When a sheet of WSeTe (-0.5% uniaxial strain along a shortest lattice vector) is calculated with HSE06@PBE, the E$_{vac}$ − E$_{VBM}$ is 4.93 eV.
When WMo$_3$S$_8$ (P$\bar{6}$m2) is calculated with GFN1-xTB (tight binding) (remark: doubtful: it relaxed to a cell whose proportions differ from the given one's by over 8%), the incompressibility is 56 GPa.
We ran DFT (LDA) on 2H delafossite copper gallium oxide (remark: doubtful) and found that its direction-averaged hole mass m$_h$ (harmonic mean) is 3.211 m_0.
We ran DFT (LDA) on a sheet of PbSnO$_2$ (+1% uniaxial strain in its plane, at right angles to a shortest lattice vector) and found that its E$_{vac}$ − E$_{VBM}$ is 5.05 eV.
We ran DFT (PBE) on Mo2Fe (Fmmm) (+2% uniaxial strain along [001]) and found that its mean atomic volume is 14.6 A^3/atom.
When Ti$_2$AlGaO$_6$ (R3) (+3% biaxial strain in the (0001) plane, other dimensions held) is calculated with DFT (PBEsol), the average nearest-neighbor distance is 1.942 Å, the minimum distance from O to its nearest neighbors is 1.906 Å and the maximum first-shell bond length around oxygen is 2.329 Å.
We ran r2SCAN+rVV10 on MgNiH2 (P4/mmm) (+2% biaxial strain in the (001) plane) and found that its N(E) within ~0.2 eV of E$_F$ is 0.171 states/eV per atom and its ⟨v$_F$⟩ is 7.984 10⁵ m/s.
We ran DFT (PBE) on B1 indium(III) nitride (+1.5% biaxial strain in the (001) plane) and found that its mean atomic volume is 13.3 A^3/atom. Experimentally, unstrained InN (P63mc) has a volume of 15.39 Å³/atom (diffraction).
We ran DFT (PBE) on Cu$_3$Sn (Pmmn) (at 9 GPa) and found that its a is 4.275 Å, its b lattice parameter is 5.373 Å, its c-axis length is 4.750 Å, its crystallographic density D$_x$ is 9.416 g/cm3, its average nearest-neighbor distance is 2.597 Å and its minimum distance from Sn to its nearest neighbors is 2.681 Å. Experimentally, Cu3Sn (Pmmn) has a = 4.32, b = 5.49, c = 4.74 Å (diffraction, on the paper's own axes). Experimentally, Cu3Sn (orthorhombic Cu3Ti type, Pmmn) at ambient pressure has a density of 8.9 g/cm³.
We ran DFT (LDA) on SnCuO$_2$ (P4mm) and found that its wavenumber of the lowest-lying optical phonon at the Brillouin zone centre (negative if imaginary) is 151.3 1/cm.
When Ta2NbP3 (P-62m) is calculated with DFT (PBEsol), the enthalpy of formation is -0.43 eV atom⁻¹.
When NiBN2 (P-6m2) is calculated with DFT (LDA) (remark: doubtful), the ⟨v$_F$⟩ is 3.768 10⁵ m/s.
When CsLaHf2O6 (P4/mmm) is calculated with DFT (PBE), the mean atomic volume is 14.5 A^3/atom.
We ran DFT (PBE) on MgNiCr$_4$O$_8$ (F$\bar{4}$3m) (+1.2% biaxial strain in the (111) plane) and found that its largest on-site spin moment is 2.744 μ_B.
When CsKHfF$_6$ (P3m1) is calculated with DFT (PBEsol), the a is 6.167 Å, the c-axis length is 4.848 Å, the crystallographic density D$_x$ is 4.830 g/cm3, the average nearest-neighbor distance is 2.192 Å, the minimum distance from Cs to its nearest neighbors is 3.003 Å and the maximum first-shell bond length around cesium is 3.167 Å.
We ran DFT (PBEsol) on lanthanum stannate pyrochlore (on the lattice of La2Pt2O7) and found that its calculated energy band gap is 3.33 eV. As measured, unstrained La2Sn2O7 (pyrochlore, Fd-3m) has a band gap of 4.3 eV.